DFT results

At the optB86b-vdW level, rhombohedral V$_2$Te$_3$ [R$\bar{3}$] ((0001) plane strained biaxially by -2%) shows a net magnetic moment μ of 0.79 μB/atom. According to PBE+U, orthorhombic Ni$_2$BiVO$_6$ [Cmcm] has a net magnetic moment μ of 0.00 μB/atom. At the r2SCAN level, monoclinic Y$_2$MnFeO$_6$ [P2$_1$/c] shows a net magnetic moment μ of 0.10 μB/atom. According to PBEsol, cubic CoTiF$_6$ [Fm$\bar{3}$m] ((001) plane strained biaxially by -3%) (remark: not the ground state) has a net magnetic moment μ of 0.38 μB/atom. At the PBE level, orthorhombic NiSO$_4$ [Cmcm] shows a net magnetic moment μ of 0.33 μB/atom. At the PBEsol level, Ba2CuTeO6 [I4/mmm] (+1% (110) biaxial strain) shows a net magnetic moment μ of 0.09 μB/atom. According to PBEsol, Cd2Mn3O8 [C2/m] has a net magnetic moment μ of 0.69 μB/atom. At the r2SCAN level, austenite (Fe) (remark: not the ground state) shows a net magnetic moment μ of 2.83 μB/atom. Experiment gives Fe (fcc, Fm-3m) a saturation moment per atom of 2.5 μB (film, metastable fcc, epitaxial, high-spin, lattice constant 3.65 A). At the r2SCAN level, Cd4Co6MoO16 [Fmm2] shows a net magnetic moment μ of 0.00 μB/atom. According to PBE, hexagonal PrNi$_2$Si$_3$ [P6/mmm] has a net magnetic moment μ of 0.00 μB/atom. At the PBE level, cubic Nb$_2$Co$_{21}$B$_6$ [Fm$\bar{3}$m] shows a net magnetic moment μ of 0.65 μB/atom. According to PBEsol, tetragonal CoPtCu$_2$ [P4mm] has a net magnetic moment μ of 0.46 μB/atom. According to PBEsol, orthorhombic FeMnPtNi [Pmmm] ((001) plane strained biaxially by +1%) has a net magnetic moment μ of 0.00 μB/atom. According to PBE, monoclinic RuCo$_5$ [P2/m] (uniaxial [010] strain of +1%, laterally clamped) has a net magnetic moment μ of 1.41 μB/atom. According to PBEsol, Co2Ni2Cu [R3m] (-0.75% biaxial strain in the (0001) plane) has a net magnetic moment μ of 0.84 μB/atom. At the RPBE level, Fe5B2Si [I4/mcm] (+1.5% uniaxial strain along [001], other dimensions held) shows a net magnetic moment μ of 1.13 μB/atom. As measured, unstrained Fe5B2Si (tetragonal Cr5B3-type, I4/mcm) has a saturation moment per atom of 1.169 μB (powder, 10 K, M(H) magnetisation). According to PBE, rhombohedral LiVSe$_2$ [R$\bar{3}$m] (at p = 6 GPa) has a net magnetic moment μ of 0.50 μB/atom. According to r2SCAN, rhombohedral PdCo [R$\bar{3}$m] ((0001) plane strained biaxially by -2.25%) (remark: not the ground state) has a net magnetic moment μ of 0.00 μB/atom. Measurements on unstrained PdCo (phase not stated) find a saturation moment per atom of 1.16 μB. According to PBEsol, tetragonal CsMnP [P4/nmm] (AFM, alternating (001) planes) has a net magnetic moment μ of 0.00 μB/atom. According to rev-vdW-DF2, tetragonal VFe$_2$Co [P4/mmm] (+1.5% [100] uniaxial strain) (remark: doubtful) has a net magnetic moment μ of 1.06 μB/atom. At the LDA level, cubic NiO ((110) plane strained biaxially by +1.6%) (remark: not the ground state) shows a net magnetic moment μ of 0.00 μB/atom. According to PBEsol, tetragonal Fe$_2$Pt$_3$Pd$_3$ [P4mm] (with the lattice vectors of Fe$_2$Pt$_3$Ni$_3$) has a net magnetic moment μ of 0.97 μB/atom. According to r2SCAN, orthorhombic MnFe$_2$CoNi$_8$ [Pmm2] has a net magnetic moment μ of 1.39 μB/atom. According to r2SCAN, Na2PdMnF7 [Imma] has a net magnetic moment μ of 0.30 μB/atom.